DFT results

Crystal & Symmetry & System & experiment & Theory & Remark & Result \\
\hline
pyrochlore La2Ti2O7 & Fd-3m & - & - & MACE-MPA-0 (machine-learned potential) & - & formation energy -3.46 eV atom⁻¹ \\
FePtNi6 & P4/mmm & - & - & MACE-MPA-0 (machine-learned potential) & - & bulk modulus K 212 GPa \\
PbAs2S4 & Pnma & at 4 gigapascals & PbAs2S4 (Pnma) at ambient pressure: volume = 23.16 Å³/atom (diffraction) & PET-OMat-S (machine-learned potential) & - & V/N 21.1 Å^3/atom \\
SbGaB2N4 & Amm2 & - & - & MS2 & - & density of states within about 0.2 eV of the Fermi energy 0.096 states/eV per atom \\
bcc Fe & Im-3m & - & saturation moment per atom = 2.22 μB (from saturation magnetisation) & r²SCAN & - & total magnetic moment per atom 2.63 Bohr magnetons per atom \\
LaYAl2O6 & Imm2 & - & - & r²SCAN & - & V/N 10.6 Å^3/atom \\
LaAgO2 & R-3m & uniaxial strain ∥ [0001]: +2%, transverse dimensions constant & - & DFT-LDA & - & total energy per atom referenced to zero strain 4.746 meV/atom; uniaxial stress (tension positive) 4.007 GPa \\
CoNi2WO6 & R3 & at 4 gigapascals & - & HSE03 & - & total magnetic moment per atom 0.30 Bohr magnetons per atom \\
CaHfNP & R3m & - & - & PET-OMAD-S (machine-learned potential) & - & V/N 16.1 Å^3/atom \\
fcc Cu & - & - & - & PBE+SOC & - & density of states within about 0.2 eV of the Fermi energy 0.313 states/eV per atom; mean Fermi speed 10.76 10⁵ m/s \\
LiSb2 & Cmcm & +1.5% (100) biaxial strain & - & PET-OMat-S (machine-learned potential) & - & V/N 25.2 Å^3/atom \\
Cd2STe & P3m1 & - & - & GGA-PBEsol & without LO-TO splitting & highest Γ-point phonon frequency 260 1/cm \\
K2TaVO6 & Fm-3m & keeping the K2TaNbO6 lattice & - & GGA-PBEsol & - & average distance from each atom to its closest neighbor 2.130 Å; mean V-site bond distance (CN = 6) 1.946 Å \\
Zn3SeTe2 & P3m1 & -1% (0001) biaxial strain & - & GGA-PBEsol & - & V/N 25.7 Å^3/atom \\
TiHf2NbSe8 & Cmm2 & - & - & r²SCAN & - & density of states within about 0.4 eV of the Fermi energy 0.459 states/eV per atom \\
gamma-TiH & P4_2/mmc & -1.5% (001) biaxial strain & - & PW91 & - & density of states within about 0.2 eV of the Fermi energy 0.588 states/eV per atom; mean Fermi speed 2.469 10⁵ m/s; total energy per atom referenced to zero strain 2.534 meV/atom; average in-plane stress (σ_xx + σ_yy)/2 (tensile > 0) -2.894 GPa \\